HSE run on tetragonal BeO4S (I-4) finished: computed smallest direct gap = 9.35 eV
r²SCAN run on CaBi2ZrO6 (P21/c) finished: computed smallest direct gap = 3.38 eV
r²SCAN run on ThNF (Pnma) finished: computed smallest direct gap = 3.25 eV; vs experimental value: ThNF (R-3m): band gap = 3.0 eV (approximate experimental value)
HSE run on trigonal Cl9Rb3Sb2 (P-3m1) finished: computed smallest direct gap = 2.91 eV
r²SCAN run on monoclinic F6HfK2 (C2/c) finished: computed smallest direct gap = 7.26 eV
HSE run on monoclinic KO2Sb (C2/c) finished: computed smallest direct gap = 2.93 eV
HSE run on orthorhombic O3PbSn (Imma) finished: computed smallest direct gap = 3.80 eV; vs experimental value: O3PbSn (Fd-3m): band gap = 2.8 eV (powder, UV-vis diffuse reflectance)
HSE run on monoclinic AsFeP3 (C2/c) finished: computed smallest direct gap = 1.81 eV
HSE run on orthorhombic BaIO2Sb (Cmcm) finished: computed smallest direct gap = 3.70 eV
HSE run on trigonal BiITe (P3m1) finished: computed smallest direct gap = 1.76 eV; vs experimental value: BiITe (P-3m1): band gap = 0.38 eV
r²SCAN run on low-temperature monoclinic BiO4P finished: computed smallest direct gap = 4.52 eV
HSE run on trigonal GeIKO6 (P312) finished: computed smallest direct gap = 4.75 eV